alpha-GdB3O6: calculated and measured properties

Volume
- calculated, r2SCAN: 9.8 Å³/atom
- calculated, PBEsol: 9.709 Å³/atom
- calculated, PBE: 10.15 Å³/atom
- calculated, TPSS: 9.94 Å³/atom
- calculated, PBE+U: 10.15 Å³/atom
- calculated, PET-OMat-S (machine-learned potential): 10.12 Å³/atom
- lab: 9.81 Å³/atom (diffraction)